Computed values

tetragonal Ag₂Si₂Sr (space group I4/mmm, no. 139), at 2 gigapascals | DFT-LDA | density of states within about 0.2 eV of the Fermi level: 0.277 states/eV per atom
spinel nickel cobalt sulfide, (110) in-plane biaxial strain of -1.2% | GGA-PBEsol | density: 5.278 g/cm³ | mean distance to the nearest neighbour: 2.148 Å | shortest distance from S to its first shell of neighbours: 2.124 Å | longest distance from S to its first shell of neighbours: 2.219 Å | strain normal to the (110) plane: 1.054 %
trigonal AgCl₂Cu (space group P3m1, no. 156), (0001) in-plane biaxial strain of -1.2% | GGA-PBE | volume: 23 Å³/atom
cubic AlPd (space group Pm3̄m, no. 221), constrained to the PdIn lattice | GGA-PBEsol | density of states within about 0.2 eV of the Fermi level: 0.371 states/eV per atom | mean Fermi velocity: 9.225 10⁵ m/s
chalcopyrite copper gallium diselenide (space group I4̄2d, no. 122), at 2 gigapascals | PET-OMat-S (machine-learned potential) (remark: without LO-TO splitting) | top optical phonon: 241 cm-1; vs measured: CuGaSe2 (chalcopyrite, I-42d) at ambient pressure: highest zone-centre phonon = 273 cm⁻¹ (single crystal, E mode, Raman)
tetragonal BaCu₂O₂ (space group I4₁/amd, no. 141) | r²SCAN | lattice constant a: 5.726 Å | density: 5.969 g/cm³ | mean distance to the nearest neighbour: 1.992 Å | longest distance from Ba to its first shell of neighbours: 2.865 Å; vs measured: a = 5.722, c = 10.064 Å (diffraction)
Mg2SeSO2 (space group R3m) | SevenNet-l3i5 (machine-learned potential) | volume: 16 Å³/atom
K2AgLuCl6 (space group Fm-3m) | DFT-LDA | volume: 26 Å³/atom
tetragonal Ba₂O₉PbZr₃ (space group P4/mmm, no. 123), at 2.5 gigapascals | GGA-PBEsol | lattice constant a: 4.148 Å | lattice constant c: 12.44 Å | density: 6.980 g/cm³ | mean distance to the nearest neighbour: 2.241 Å | shortest distance from Zr to its first shell of neighbours: 2.050 Å | longest distance from Zr to its first shell of neighbours: 2.086 Å
monoclinic Al₃Ga₃Ni₂Pt₂ (space group Pm, no. 6) | GGA-PBE | bulk modulus: 133 GPa
MoSe₂ (molybdenum diselenide), atomically thin sheet, -2% equibiaxial in-plane strain | HSE06@PBE | calculated band gap: 2.0 eV
CsCl-type CsI (space group Pm-3m), -1.2% biaxial strain in the (110) plane | WC+SOC | calculated smallest direct gap: 3.330 eV; vs measured: unstrained CsI (Pm-3m): band gap = 6.2 eV
monoclinic Mo₅N₈W₃ (space group Cm, no. 8), (001) in-plane biaxial strain of -1% | PET-MAD-S 1.6 (machine-learned potential) | volume: 10 Å³/atom
monoclinic Al₃Ga₃In₂N₈ (space group Pm, no. 6), Pm-ordered, unlike-pair fraction 53% | PET-OMat-S (machine-learned potential) | energy relative to the Pm order with 60% unlike pairs: -0.484 meV/atom
tetragonal HfZrO₄ (HZO) (space group P4̄m2, no. 115), +4.5% equibiaxial strain in (001), other strain components zero | GGA-PBEsol | mean distance to the nearest neighbour: 2.104 Å | shortest distance from Hf to its first shell of neighbours: 2.100 Å | longest distance from Hf to its first shell of neighbours: 2.100 Å
cubic cesium lead fluoride | SevenNet-0 (machine-learned potential) | energy of formation: -2.5 eV/atom
3C-silicon carbide | GW (G₀W₀@PBE) | calculated smallest direct gap: 5.608 eV; vs measured: smallest direct gap = 6.0 eV (3C, 298 K)
CuAlPBr, sheet, +0.5% biaxial strain in its plane | GGA-PBE | mean distance to the nearest neighbour: 2.362 Å | height between the outermost atoms: 3.683 Å | shortest distance from Al to its first shell of neighbours: 2.221 Å | longest distance from Al to its first shell of neighbours: 2.221 Å
InGa3N4 (space group Pm-3m) | GGA-PBE (remark: doubtful) | density of states within about 0.2 eV of the Fermi level: 0.083 states/eV per atom
orthorhombic AgCsP₂S₆ (space group Imm2, no. 44) | GGA-PBEsol | energy of formation: -0.4 eV/atom
K2InBiI6 (space group Fm-3m) | GGA-PBE (remark: doubtful: it includes the strain energy of another functional's geometry) | energy of formation: -0.9 eV/atom
cubic Cd₃S₄Zn (space group P4̄3m, no. 215) | DFT-LDA | volume: 23 Å³/atom
monoclinic SiSn (space group Cm, no. 8), (001) in-plane biaxial strain of +1.5% | r²SCAN | lattice constant a: 14.25 Å | lattice constant b: 4.274 Å | lattice constant c: 5.975 Å | density: 4.443 g/cm³ | mean distance to the nearest neighbour: 2.511 Å | shortest distance from Si to its first shell of neighbours: 2.372 Å
tetragonal Pb₆Se₇Sn (space group I4/mmm, no. 139), uniaxial [001] strain of +2% | GGA-PBE | mean transverse strain: -0.185 %
GaN (gallium nitride) | GW (G₀W₀@PBE) | calculated band gap: 2.9 eV; vs measured: band gap = 3.51 eV (wurtzite, 2 K)
hexagonal LuNi₅ (space group P6/mmm, no. 191), +2.4% equibiaxial strain in (112̄0), other strain components zero | revPBE | density of states within about 0.2 eV of the Fermi level: 1.014 states/eV per atom | spin polarisation near the Fermi level: -30.76 % | largest spin moment on one atom: 0.382 μB
orthorhombic GeO₈Ti₃ (space group Cmmm, no. 65) | HSE | calculated band gap: 3.2 eV
trigonal Mo₂Se₃Te (space group P3m1, no. 156), uniaxial [112̄0] strain of +1.2% | PBE+D3(BJ) | mean transverse strain: -0.229 %
diamond cubic Si (space group Fd-3m) | GGA-PBE | shear modulus (Hill average): 64.29 GPa | Young's modulus (Hill average): 154.8 GPa | elastic constant C11: 153.3 GPa | elastic constant C12: 54.15 GPa | elastic constant C44: 76.47 GPa; vs measured: shear modulus = 64.1 GPa, Young's modulus = 169 GPa (along cantilever length), C11 = 166 GPa (single crystal, 300 K), C12 = 63.9 GPa (diamond, single crystal, pure), C44 = 79.6 GPa (single crystal, 298 K, adiabatic)
rhombohedral Cu₃NaO₂ (space group R3̄m, no. 166) | MACE-MPA-0 (machine-learned potential) | bulk modulus: 71 GPa
wurtzite AlP (space group P63mc), -1% biaxial strain in the (0001) plane | GGA-PBEsol | calculated band gap: 1.8 eV; vs measured: unstrained AlP (F-43m): band gap = 2.45 eV (300 K, indirect)
LuTaO4 (space group P-4m2) | GGA-PBE | lowest optical phonon at the zone centre (negative if imaginary): -159.1 cm⁻¹ | mean electronic relative permittivity: 5.720 | long-wavelength refractive index (mean over directions): 2.392 | birefringence (extraordinary less ordinary index): -0.295; vs measured: LuTaO4 (M'-type fergusonite, P2/a, P2/c): electronic permittivity = 4.18 (ceramic, 300 K, infrared reflectivity fit)